First-principles data

At the DFT-r2SCAN level, NaB2AsO6 (Pna21) shows a volume of 13.5 Å³ per atom.

At the DFT-HSE06 level, copper indium aluminum oxide (Cu5In2Al3O10) (C2/m) shows a calculated band gap of 2.66 eV.

At the DFT code (r2SCAN) level, GeO2 grown at 1300 °C (anion share 1) with Ga at a doping level of 10^15 cm⁻³ shows a Fermi level at 300 K of 0.275 eV and a log10 of the solubility per cm³ of 20.78.

At the DFT-r2SCAN level, praseodymium nickel iodide (Pr2Ni2I) (P63/mmc) shows a mean surface energy of the equilibrium shape of 0.62 J/m², a share of the equilibrium shape on its main form of face of 53 %, a flatness of the equilibrium shape of 2.46, an elongation of the equilibrium shape of 1, a sphericity of the equilibrium shape of 0.81 and a formation energy of a 5 nm particle of -0.579 eV per atom.

At the DFT-r2SCAN level, the (0001) surface plane of lithium lutetium copper phosphide (Li2Lu2Cu2P3) (R-3m) shows a surface energy of 0.23 J/m².

According to DFT-r2SCAN, Ti5SiSb2 (I4/mcm) has a volume of 17.3 Å³ per atom.

At the DFT-PBEsol level, the Ba-Rh compound BaRh2 (I41/amd) shows a density of 8.11 g/cm³ and a states at Fermi level of 1.39 per eV per atom.

According to our DFT code (PBEsol), HfO2: the (−111) surface of monoclinic HfO2 with 2 F and 1 H added, structure 91c096 has an energy from the start of -1.97 eV.

At the DFT-r2SCAN level, rhodium telluride (Rh3Te4) (C2/m) shows a density of 8.75 g/cm³, an energy above competing phases of -11 meV/atom, a cohesive energy of 4.06 eV/atom and a states at Fermi level of 0.41 per eV per atom.

According to PBEsol against the same mixture, full-Heusler SnZrNi2 (compare: mixture) has an energy in PBEsol above the mixture of its competing phases of 46 meV per atom.

At the r2SCAN with broken-symmetry determinants level, OV (q = 0) in 3C-SiC with strain components (+0.15%, +0.15%, −2%) shows a zero-spin state above the triplet of 0.19 eV.

According to HSE06 defect energies with PBEsol spin-orbit shift, InSe grown at 650 °C (anion share 1) with Cd at a doping level of 10^17.8 cm⁻³ has an acceptor level of 0.137 eV.

According to VASP (mBJ), a 1 µm, 1×10¹⁵ cm⁻³ doped AlGa3As4 layer (remark: an upper limit) has a log10 of the tunnelling current at breakdown of -20 A/cm².

At the r2SCAN+rVV10 level, Hf4Rh4Hg3 (I4mm) shows a formation energy of -0.59 eV per atom.

At the DFT-HSE06 level, InGaS3 (Cmc21) shows a calculated least direct gap of 2.92 eV. As measured, InGaS3 (P61) has a band gap of 2.73 eV (imaging spectroscopic ellipsometry).

At the DFT-r2SCAN level, the Nd-Mg-Ni compound NdMg2Ni (Cmcm) (remark: 4f moments left out) shows a magnetic moment of 0.00 μB per atom.